Computed values

With r²SCAN, we obtain for rhombohedral LaMg2Ni9 (space group #166) a theoretical band gap of 0.00 eV.
Calculations on trigonal Li2YCuP2 (space group #156) with HSE06 yield a theoretical band gap of 0.47 eV.
Calculations on tetragonal Tl2VO4(AsO4) (space group #82) with r²SCAN+rVV10 (remark: no self-trapped carrier was found) yield a self-trapping energy EST for electrons of 0.00 eV.
Calculations on MgZn3O4 (space group R3m) with HSE06 yield a theoretical band gap of 2.86 eV. In the lab, Mg0.25Zn0.75O (alloy, wurtzite, P63mc) shows a band gap of 3.8 eV (film, 300 K, optical absorption).
Calculations on trigonal Pd2Pt4Te11 (space group #164) with r²SCAN+rVV10 yield an atomic volume of 25.9 Å³/atom.
With the Wannier-Mott model (r²SCAN, capped by the Bethe-Salpeter equation), we obtain for monoclinic Sn12Ge11TeO48 (space group #10) (remark: by the Wannier-Mott model) a theoretical electron–hole binding energy counted in the optical gap E_opt of 0.33 eV.
Calculations on K3AgHgSb2 (space group Pc) with r²SCAN yield a theoretical density of 4.01 g cm⁻³, a formation energy with respect to competing phases of 52 meV/atom and a cohesive energy Ec of 2.01 eV atom⁻¹.
Calculations on cubic Mg5Sn3P6Te2 (space group #217) with r²SCAN+rVV10 yield a magnetization M of 0.00 μB per atom.
Calculations on cubic AsS3 (space group #213) with r²SCAN+rVV10 (remark: no self-trapped carrier was found) yield a self-trapping energy for holes of 0.00 eV.
Calculations on orthorhombic BaHf3Sb4 (space group #69) with r²SCAN+rVV10 yield a mean specific surface energy of the Wulff polyhedron of 0.65 J/m^2, a largest {hkl} Wulff area fraction of 61 %, a flatness of the equilibrium crystal shape of 3.01, an elongation of the equilibrium morphology of 1.02, a Wulff crystal sphericity of 0.75 and an E_f of a 5 nm nanoparticle of -0.593 eV atom⁻¹.
Calculations on CaBe5 (space group P6/mmm) with GGA-PBEsol yield a modulus of rigidity (G) of 61 GPa and a Young's modulus of 147 GPa.
Calculations on tetragonal YbGaAlSe2S2 (space group #75) with HSE06 with spin-orbit coupling yield a HSE06 spin-splitting energy ΔE at the CBM of 0.000 meV, a CBM k-linear spin-splitting strength (HSE06+SOC) of 0.02 eV Å, a Rashba contribution to the spin texture at the conduction band edge (HSE06) of 0.00 %, a HSE06 VBM valley splitting of 0.000 meV and a HSE06 lowest direct band gap minus fundamental band gap, both including spin–orbit coupling of 0.01 eV.
With HSE06, we obtain for NaSrGaO3 (space group Cc) a theoretical band gap of 4.49 eV.
With r²SCAN+rVV10, we obtain for the (100) surface of Ba2Al2Se5 (space group Pbca) an ionization potential (IP) of 4.98 eV.
With r²SCAN, we obtain for HfTi3Sn8O16 (space group C222) a formation energy of -2.24 eV atom⁻¹.
Calculations on cubic CuZr4Se4S4 (space group #216) with r²SCAN yield a theoretical density of 4.64 g cm⁻³, a formation energy with respect to competing phases of 28 meV/atom, a cohesive energy Ec of 5.27 eV atom⁻¹ and a N(EF) of 0.34 per eV per atom.